formula  symmetry  method  calculated band gap E_g [eV]  experiment
rocksalt CsF  -  HSE06  7.38  band gap 9.9 eV
Ag2Au3S5  #12  HSE06  1.00  -
LiCaN  #62  HSE06  2.40  -
PbCd(BO3)2  R-3  r2SCAN+rVV10  1.82  -
matlockite-type CaHBr  -  r2SCAN  4.63  -
Sr3In2O5Br2  #139  HSE06  3.22  -
LaPt  #187  r2SCAN+rVV10  0.00  LaPt (Cmcm): band gap 0 eV (a metal, no gap)
Zn4SiPo6  #21  HSE06  0.80  -